DFT results

* MgZn2O3 [Cmc21], +1.5% biaxial strain in the (001) plane: PBE+D3(BJ) (remark: doubtful) hole effective mass mh* harmonically averaged over directions 0.775 m_e
* Ag3AsO3 [#161], +2% biaxial strain in the (0001) plane, other dimensions held: DFT-PBEsol (remark: doubtful: the k-points may have missed a band edge, or a crossing of bands) CBM effective mass 1.30 m_e
* BaPbTi2O6 [Pmm2], -1.5% biaxial strain in the (001) plane: DFT-PBE (remark: doubtful) CBM effective mass 0.70 m_e
* Mn2NiMoO6 [#146]: PBE+U ΔEf -1.9 eV/atom
* epsilon-FeSi [#198], -4.5% uniaxial strain along [111]: GW (G0W0 from PBE) (remark: doubtful: the gap is so narrow that the bands may be crossed or inverted) calculated smallest direct gap 0.102 eV [experiment: unstrained FeSi (cubic FeSi (B20), P213): smallest direct gap 0.07 eV (single crystal, 7 K, spectroscopic ellipsometry)]
* CuCo7 [#35]: PET-OMat-S (machine-learned potential) arithmetic mean of the Voigt and Reuss shear moduli 83.59 GPa, isotropic Young's modulus in the Voigt–Reuss–Hill (VRH) scheme 216.5 GPa, Poisson's ratio from the Hill-averaged bulk and shear moduli 0.295, polycrystalline longitudinal sound velocity 5.637 km/s, isotropic aggregate VS 3.041 km/s, Debye temperature from elastic constants 455.3 K
* HgMg3S4 [#6], at 4.5 GPa: PW91 calculated energy band gap 2.0 eV
* zinc-blende GaAs [F-43m]: MS2 (remark: without LO-TO splitting) ω_max(Γ) 274 1/cm [experiment: highest zone-centre phonon 269 cm⁻¹ (far-infrared ellipsometry)]
* MoPtSi [F-43m], on the lattice of MoNiSi: MACE-MPA-0 (machine-learned potential) arithmetic mean of the Voigt and Reuss shear moduli 39.55 GPa, isotropic Young's modulus in the Voigt–Reuss–Hill (VRH) scheme 114.8 GPa, elastic stiffness coefficient c11 442.1 GPa, elastic stiffness coefficient c12 366.0 GPa, elastic stiffness coefficient c44 40.59 GPa, Poisson's ratio from the Hill-averaged bulk and shear moduli 0.451
* Mg4SnSe4Te [#160]: DFT-PBEsol hole effective mass mh* harmonically averaged over directions 0.598 m_e
* CsK [#221], -3% biaxial strain in the (001) plane: DFT-PBEsol volume 89 Å^3/atom
* β-Ge3N4, -1.5% uniaxial strain along [0001]: DFT-PBEsol strain averaged over the two transverse directions 0.336 %
* cubic Si3N4: HSE06@PBE calculated smallest direct gap 4.689 eV [experiment: band gap 5.05 eV]
* GaInSb2 [P3m1]: PET-OMat-S (machine-learned potential) lowest zone-center optical phonon frequency (negative if imaginary) 31.57 1/cm
* ScGaAl2O6 [Cm]: MACE-MPA-0 (machine-learned potential) volume 10 Å^3/atom
* BAl5N5P [#156], +2.4% uniaxial strain along [0001]: DFT (LDA) strain averaged over the two transverse directions -0.399 %
* Na2TaNbO6 [#146], +2% biaxial strain in the (0001) plane, other dimensions held: DFT-PBE calculated smallest direct gap 2.717 eV
* Sn2Mg3As2O2 [I4/mmm]: MACE-MPA-0 (machine-learned potential) (remark: without LO-TO splitting) ω_max(Γ) 445 1/cm
* CrP3O9 [Cc]: PBE+U magnetization M 0.0 μB per atom
* TaMoS4 [#187]: PBE+D3(BJ) volume 18 Å^3/atom
* In3P2Sb [C2221]: HSE06+D3(BJ) (remark: doubtful: it includes the strain energy of another functional's geometry) energy relative to the I-4m2 ordering -12.45 meV atom⁻¹
* Cs4As3Cl3 [#8], on the lattice of Cs4P3Cl3: DFT-PBEsol average nearest-neighbor distance 3.020 Å, average distance from the As site to its first coordination shell 2.290 Å
* WMo2Si6 [#21], +2% uniaxial strain along [100]: DFT (r2SCAN) strain energy per atom 6.314 meV atom⁻¹, uniaxial stress σ (positive in tension) 7.429 GPa
* GaAl2PAs2 [P3m1]: hybrid DFT (HSE06) calculated energy band gap 2.0 eV
* Rh5PtB6 [#155], -1% biaxial strain in the (0001) plane: DFT-PBEsol lattice parameter a 5.867 Å, c lattice constant 12.15 Å, density 10.65 g cm⁻³, average nearest-neighbor distance 2.092 Å, minimum first-shell distance around Rh 2.172 Å, longest Rh bond length in the first coordination shell 2.207 Å
* LaScO3 [P3m1]: DFT (r2SCAN) calculated energy band gap 4.0 eV [experiment: LaScO3 (Pnma): band gap 6.0 eV (onset of optical conductivity)]
* SnGe3Se4 [#65]: hybrid DFT (HSE06) calculated energy band gap 0.0 eV
* NbMoSe2Te2 [#187]: DFT (LDA) (remark: doubtful: it includes the strain energy of another functional's geometry) ΔEf -0.6 eV/atom
* TiNbRu2 [#123]: DFT-PBEsol density 9.654 g cm⁻³, average nearest-neighbor distance 2.652 Å, lattice parameter a 3.057 Å, c lattice constant 6.311 Å, mean Nb-site bond distance (CN = 14) 2.882 Å
* AgCu2Al [#160]: MACE-MPA-0 (machine-learned potential) elastic stiffness coefficient c44 33.56 GPa, Poisson's ratio from the Hill-averaged bulk and shear moduli 0.340, polycrystalline longitudinal sound velocity 4.454 km/s, isotropic aggregate VS 2.192 km/s, Debye temperature from elastic constants 300.7 K
* Bi3InS3Se3 [#160], +2% biaxial strain in the (001) plane, other dimensions held: PET-MAD-S 1.6+D3(BJ) (machine-learned potential) strain energy per atom 7.043 meV atom⁻¹, mean in-plane stress σ∥ (positive = tensile) 2.057 GPa
* Ba2FeNbO6 [#123], P4/mmm order with 33% unlike pairs: PET-OMat-S (machine-learned potential) (remark: not the ground state) volume 14 Å^3/atom